DFT results

In the lab, unstrained Sr2MgWO6 (I4/m) shows a = 5.585, c = 7.946 Å (powder X-ray diffraction). Calculations on tetragonal Sr$_{2}$MgWO$_{6}$ (biaxially strained by -2% in the (001) plane) with DFT (PBE) yield a lattice parameter a of 5.514 Å, a cell length c of 8.189 Å, a ρ of 6.394 g/cm³, a mean nearest-neighbor separation of 2.077 Å, a minimum distance from O to its nearest neighbors of 1.924 Å and a maximum distance from O to its first-shell neighbors of 2.139 Å.

With r2SCAN meta-GGA, we obtain for AgHF2 [R-3m] a computed direct band gap of 2.016 eV.

Calculations on H$_{4}$SnN$_{2}$F$_{2}$ [C2/m, monoclinic] (under +1.5% shear between [001] and [010]) with r²SCAN+D3(BJ) yield a computed direct band gap of 3.883 eV.

With DFT (PBEsol), we obtain for AlNb$_{3}$ [R-3m, rhombohedral] a DOS near E$_{F}$ (about ±0.2 eV) of 0.828 states/eV per atom and a ⟨v$_{F}$⟩ of 4.444 10⁵ m/s.

Experiment gives unstrained SrSi2 (I41/amd) a volume of 22.63 Å³/atom (diffraction). With DFT (PBE), we obtain for β-SrSi$_{2}$ [I4$_{1}$/amd, tetragonal] (biaxially strained by +1.5% in the (110) plane) a cell volume per atom of 23.5 Å3/atom.

Calculations on Fe$_{3}$SnSi [R3m, rhombohedral] (biaxially strained by +1% in the (0001) plane) with DFT (PBE) yield a cell volume per atom of 14.6 Å3/atom.

Calculations on cubic AlF$_{3}$ (biaxially strained by -1% in the (001) plane) with r²SCAN+D3(BJ) (remark: doubtful) yield an orientationally averaged effective hole mass (harmonic average) of 2.256 m0.

With GFN1-xTB (tight binding), we obtain for B1 TiC (uniaxial strain ∥ [001]: +2%) an E$_{strain}$ of 4.218 meV/atom and a tension-positive uniaxial stress of 6.592 GPa.

With DFT (PBEsol), we obtain for ordered Mg$_{0.8}$Zn$_{0.2}$O [I4/m, tetragonal] (biaxially strained by -2% in the (001) plane) an E$_{strain}$ of 8.352 meV/atom and an average of the two in-plane principal stresses (tension taken as positive) of -7.253 GPa.

Calculations on TiMo2SnS8 [C2/m] (+1.6% biaxial strain in the (001) plane) with GFN1-xTB (tight binding) yield a DOS near E$_{F}$ (about ±0.4 eV) of 0.701 states/eV per atom, an E$_{strain}$ of 2.468 meV/atom and an average of the two in-plane principal stresses (tension taken as positive) of 1.097 GPa.

As measured, SiC (F-43m) has a smallest direct gap of 5.8 eV (3C, X5v-X1c critical point transition, assigned with band calculation, reflectivity). Calculations on 3C-SiC [F-43m] with PBE0@PBE yield a computed direct band gap of 6.385 eV.

Calculations on PbTiCl$_{6}$ [R3, rhombohedral] with vdW-DF2 yield a second-order elastic constant C$_{33}$ of 34.30 GPa, a second-order elastic constant C$_{44}$ of 11.40 GPa and a Voigt-Reuss-Hill Poisson ratio ν$_{VRH}$ of 0.359.

With SevenNet-l3i5 (machine-learned potential), we obtain for PbCaHf2O6 [P4/mmm] (remark: without LO-TO splitting) a highest-frequency Γ mode without LO–TO splitting of 810 cm⁻¹.

With PBEsol0, we obtain for Sc$_{2}$ZnSnO$_{6}$ [P-6m2, hexagonal] a computed direct band gap of 2.506 eV.

With DFT (PBEsol), we obtain for CdZnSe2 [P63mc] (+3% biaxial strain in the (0001) plane) an orientationally averaged effective hole mass (harmonic average) of 0.213 m0, an E$_{strain}$ of 12.46 meV/atom and an average of the two in-plane principal stresses (tension taken as positive) of 2.695 GPa.

Experiment gives WS2 (P63/mmc) at ambient pressure a band gap of 1.35 eV (indirect). With GW (G₀W₀@LDA), we obtain for WS$_{2}$ [P6$_{3}$/mmc, hexagonal] (at 3 GPa) a computed bandgap energy of 1.08 eV.

With MACE-MPA-0 (machine-learned potential), we obtain for Ag2Cu3NiSn2 [Pm] a modulus of rigidity (Hill average) of 24.36 GPa, a Young's modulus (Voigt–Reuss–Hill average) of 67.24 GPa, a Voigt-Reuss-Hill Poisson ratio ν$_{VRH}$ of 0.380, a speed of sound (longitudinal, polycrystalline) of 3.696 km s⁻¹, a S-wave velocity of the polycrystalline material of 1.625 km s⁻¹ and a Debye temperature (elastic) of 217.7 K.

With DFT (PBEsol), we obtain for Fe4Co3Ni [P4/mmm] a net magnetic moment μ of 2.14 μ_B/atom.

Calculations on VMo$_{3}$S$_{6}$Se$_{2}$ [Pm, monoclinic] (in the TaMo$_{3}$S$_{6}$Se$_{2}$ lattice) with GFN1-xTB (tight binding) yield a DOS near E$_{F}$ (about ±0.4 eV) of 0.474 states/eV per atom.

Calculations on a 2D sheet of InBr with DFT (PBEsol) (remark: without LO-TO splitting) yield a highest-frequency Γ mode without LO–TO splitting of 135 cm⁻¹.

Calculations on ordered Hf$_{0.5}$Zr$_{0.5}$O$_{2}$ [P-4m2, tetragonal] (at 8 GPa) with DFT (PBEsol) yield a lattice parameter a of 3.534 Å, a cell length c of 5.065 Å, a ρ of 8.760 g/cm³, a mean nearest-neighbor separation of 2.065 Å, a minimum distance from O to its nearest neighbors of 2.060 Å and a maximum distance from O to its first-shell neighbors of 2.071 Å.

In the lab, Si3N4 (amorphous) shows an electron mass of 0.5 m_e (film, approximate value). With PBE+D3, we obtain for β-Si$_{3}$N$_{4}$ (under +2.25% shear between [11-20] and [1-100]) a CBM effective mass of 0.49 m0.

With r2SCAN meta-GGA, we obtain for VWCN [R3m, rhombohedral] (uniaxial strain ∥ [0001]: -2%) an average transverse strain of 0.498 %.

With DFT (PBEsol), we obtain for ordered Ga$_{1.5}$Al$_{0.5}$O$_{3}$ [Cm, monoclinic] (uniaxial strain ∥ [010]: -1%) an orientationally averaged effective hole mass (harmonic average) of 3.640 m0, an E$_{strain}$ of 0.979 meV/atom and a tension-positive uniaxial stress of -2.863 GPa.

With SevenNet-l3i5 (machine-learned potential), we obtain for Sc$_{2}$GaN$_{3}$ [P-3m1, trigonal] a modulus of rigidity (Hill average) of 78.93 GPa, a Young's modulus (Voigt–Reuss–Hill average) of 208.1 GPa, a second-order elastic constant C$_{11}$ of 345.2 GPa, a second-order elastic constant C$_{12}$ of 136.1 GPa, a second-order elastic constant C$_{13}$ of 95.30 GPa and a second-order elastic constant C$_{33}$ of 372.2 GPa.

Calculations on Ti12BCSi4 [P-62m] (-1.6% biaxial strain in the (0001) plane) with DFT (PBE) yield a cell volume per atom of 14.2 Å3/atom.

With PET-OMAD-S (machine-learned potential), we obtain for GaAl$_{5}$N$_{4}$As$_{2}$ [P3m1, trigonal] a cell volume per atom of 14.0 Å3/atom.

With DFT (PBEsol), we obtain for CoNi$_{7}$Al$_{8}$ [Pmmm, orthorhombic] (remark: doubtful: it includes the strain energy of another functional's geometry) a ΔE$_{f}$ of -0.64 eV atom⁻¹.

With DFT (PBE), we obtain for BiSn [Fm-3m] (+2% uniaxial strain along [110], other dimensions held) (remark: doubtful: the k-mesh, or the interpolation on it, may be too coarse) a DOS near E$_{F}$ (about ±0.2 eV) of 0.642 states/eV per atom and a ⟨v$_{F}$⟩ of 12.31 10⁵ m/s.

With MACE-MPA-0 (machine-learned potential), we obtain for ordered Mg$_{0.5}$Zn$_{0.5}$Se [P3m1, trigonal] (uniaxial strain ∥ [1-100]: +1%) (remark: without LO-TO splitting) a highest-frequency Γ mode without LO–TO splitting of 271 cm⁻¹.

With DFT-LDA, we obtain for MnBiTe$_{3}$ [C2/m, monoclinic] (under +3% shear between [001] and [010]) (remark: doubtful) a DOS near E$_{F}$ (about ±0.2 eV) of 0.250 states/eV per atom.

Calculations on YAl$_{5}$N$_{6}$ [P-3m1, trigonal] (in the YGa$_{5}$N$_{6}$ lattice) with DFT-LDA yield a CBM effective mass of 0.57 m0.